Calculations on monoclinic TiV$_2$NbO$_8$ (titanium vanadium niobium oxide) (Pm) (+6.75% shear, axes [010] and [100]) with PBE yield an electronic DOS in a window of about ±0.4 eV centered on the Fermi energy of 0.307 states/eV per atom, an electron spin polarization in an energy window around E$_F$ of 60.15 %, a maximum spin magnetic moment on a single atom of 1.297 μ_B, an E(ε) − E(0) of 5.250 meV atom⁻¹ and a σ$_{shear}$ of 1.481 GPa.
With RPBE, we obtain for tetragonal ordered PbHf$_{0.5}$Ti$_{0.5}$O$_3$ (P4mm) (remark: doubtful: it includes the strain energy of another functional's geometry) a formation enthalpy of -2.42 eV atom⁻¹.
Calculations on tetragonal ordered In$_{0.75}$Ga$_{0.25}$As$_{0.5}$P$_{0.5}$ (P$\bar{4}$m2) with MACE-MPA-0+D3(BJ) (machine-learned potential) yield a formation enthalpy of -0.21 eV atom⁻¹.
Calculations on Ga3AlO6 (Cm) (+0.8% biaxial strain in the (001) plane) with PBEsol yield a d$_{max}$ from Ga to its first coordination shell of 2.101 Å and a lattice strain Δd/d$_0$ of the (001) planes of -0.476 %.
With PBE, we obtain for Fe2Co2PdPtMnNi (R3m) (at 3 GPa) a relative volume change of -1.675 %.
With PBE, we obtain for monoclinic ordered K$_{0.5}$Li$_{0.5}$HO (Pm) ((100) biaxial strain, ε = -2%) an atomic volume of 13.1 Å³ per atom.
Calculations on tetragonal Nb$_4$NiSi (niobium nickel silicide) (P4/mcc) with PBE yield a formation enthalpy of -0.38 eV atom⁻¹.
With PBEsol, we obtain for CoAg2Al (P3m1) (at 15 GPa) an electronic DOS in a window of about ±0.2 eV centered on the Fermi energy of 0.582 states/eV per atom, a mean Fermi speed of 4.342 10⁵ m/s, an electron spin polarization in an energy window around E$_F$ of -20.30 % and a maximum spin magnetic moment on a single atom of 0.743 μ_B.
Calculations on Ti2Nb3VN6 (Cm) (-1% biaxial strain in the (001) plane) with r2SCAN yield an electronic DOS in a window of about ±0.4 eV centered on the Fermi energy of 0.434 states/eV per atom.
With SevenNet-l3i5 (machine-learned potential), we obtain for orthorhombic HfTa$_3$O$_8$ (hafnium tantalum oxide) (Immm) (remark: without LO-TO splitting) a highest Γ-point phonon frequency of 658 cm⁻¹.
Calculations on orthorhombic H$_2$O$_4$PRb (Fdd2) with PBE yield a mass density of 2.690 g/cm^3, a mean distance to the closest neighbouring atom of 1.463 Å, a cell parameter a of 10.93 Å, a b-axis length of 11.13 Å, a length of lattice vector c of 7.410 Å and a smallest separation between any rubidium atom and another atom of 3.016 Å. Experimentally, it has a = 10.672, b = 10.8, c = 7.242 Å (diffraction, on the paper's own axes). Experimentally, H2O4PRb (I-42d) has a density of 2.858 g/cm³ (298 K).
Calculations on hexagonal S$_2$Te$_2$VW (P$\bar{6}$m2) (in the WMoS$_2$Te$_2$ lattice) with LDA yield a magnetization M of 0.16 μB per atom.